DFT results

| Crystal | Symmetry | Theory | Result | experiment |
|---|---|---|---|---|
| Cs3PrN2 | P-421m | r²SCAN | volume 62.8 Å³/atom | - |
| LaCo2As2 | I4/mmm | r²SCAN | net magnetic moment 0.40 μB/atom | net moment 0.176 μB/atom (with 1.98 Co atoms per formula unit, at 10 K, from the magnetisation in a field, on a polycrystal) |
| Mn4O5(OH)3 | Cm | r2SCAN+U | formation energy -1.69 eV/atom | - |
| Y2ZrN2S2 | Pnma | r2SCAN+rVV10 | density 4.59 g/cm³; energy above competing phases 14 meV/atom; cohesive energy 6.52 eV/atom | - |